Calculated properties

We ran DFT-r2SCAN on NiAl7 [No. 225] (at the lattice parameters of TiAl7) and found that its magnetization M is 0.0 μ_B/atom.
Experimentally, NaTaO3 (Pnma) has a volume of 11.74 Å³/atom (diffraction). We ran DFT-r2SCAN on NaTaO3 [No. 161] and found that its V/N is 12 Å³/atom.
We ran DFT-r2SCAN on Sr2SnAgN [No. 123] (remark: doubtful) and found that its Drude plasma energy ħω_p along the c axis is 4.565 eV.
When YGe2NbO8 [No. 119] is calculated with DFT-r2SCAN, the formation energy is -2.5 eV per atom.
When MgPd3Au2 [No. 164] is calculated with PET-OMat-S (machine-learned potential), the V/N is 16 Å³/atom.
When ZnLaYAl [No. 216] is calculated with rev-vdW-DF2, the density of electronic states g(E) within roughly 0.2 eV on either side of the Fermi level is 0.821 states/eV per atom and the mean carrier speed at the Fermi energy is 2.871 10⁵ m/s.
When Pt7Ni2 [P-31m] (+2.4% biaxial strain in the (11-20) plane, other dimensions held) is calculated with DFT-HSE06 (remark: doubtful), the E(ε) − E(0) is 24.93 meV/atom and the ⟨σ∥⟩ (tension positive) is 10.78 GPa.
When ZnPbSn2P3Sb [No. 1] ((100) biaxial strain, ε = -0.5%) is calculated with GAM (remark: without LO-TO splitting), the highest-frequency Γ mode without LO–TO splitting is 319 cm⁻¹.
We ran vdW-DF3-opt1 on La3N2S [No. 164] and found that its V/N is 20 Å³/atom.
Measurements on LaNbO4 (C2/c) find an optical gap of 4.35 eV (from a fit that allows for excitons, at an unstated temperature, by diffuse reflectance, on a powder). We ran r2SCAN+SOC on LaNbO4 [I41/a] (+1.6% biaxial strain in the (001) plane, other dimensions held) and found that its calculated minimum direct band gap is 4.686 eV.
When Ba2TiCuN [No. 123] is calculated with HSEsol, the V/N is 26 Å³/atom.
When Co3PtN [No. 221] ((001) biaxial strain, ε = -1%) is calculated with DFT-r2SCAN, the magnetization M is 1.1 μ_B/atom.
We ran DFT-PBEsol on Ca2AlVO6 [No. 225] and found that its isotropic shear modulus μ (Hill approximation) is 114.0 GPa, its VRH-averaged elastic modulus E is 285.5 GPa, its C11 is 327.7 GPa, its C12 is 124.6 GPa and its C44 is 123.1 GPa.
We ran DFT-r2SCAN on Hf4VMo3Ga4 [No. 121] and found that its V/N is 17 Å³/atom.
When ZrCuPdAu [No. 47] is calculated with DFT (LDA), the density of electronic states g(E) within roughly 0.2 eV on either side of the Fermi level is 1.088 states/eV per atom and the mean carrier speed at the Fermi energy is 2.721 10⁵ m/s.
We ran DFT-r2SCAN on Sc4PAsSb2 [No. 10] and found that its density of electronic states g(E) within roughly 0.4 eV on either side of the Fermi level is 0.188 states/eV per atom.
When CdRhF6 [No. 148] is calculated with DFT-PBEsol, the lowest zone-centre optic mode frequency (negative when imaginary) is 109.5 cm⁻¹.
When FeGa [No. 191] is calculated with DFT-PBEsol, the aggregate shear-wave velocity VS is 3.119 km/s and the Debye temperature ΘD from the average sound velocity is 427.1 K.
When MgZnO2 [R3m] (+2.4% biaxial strain in the (10-10) plane) is calculated with MS-B86bl, the V/N is 13 Å³/atom.
When Sr2Mg3O5 [Immm] (+1.6% uniaxial strain along [001], other dimensions held) is calculated with AK13, the average electronic part of the relative permittivity is 3.201 and the long-wavelength index of refraction (isotropic average) is 1.789.
When LiLuSiCO6 [No. 146] is calculated with r2SCAN+D3(BJ)-ATM, the average electronic part of the relative permittivity is 2.990, the long-wavelength index of refraction (isotropic average) is 1.729 and the birefringence (ne − no) is -0.133.
When YCoZnAl2 [No. 107] is calculated with DFT-HSE06 (remark: without LO-TO splitting), the highest-frequency Γ mode without LO–TO splitting is 343 cm⁻¹.
When Cr3Ir (Pm-3n) is measured, the band gap is 0 eV (a metal, no gap). We ran PBEsol+DMFT on A15 Cr3Ir and found that its calculated energy gap is 0.0 eV.
We ran WC on CaLaCoGa [No. 216] (remark: not the ground state) and found that its magnetization M is 0.3 μ_B/atom.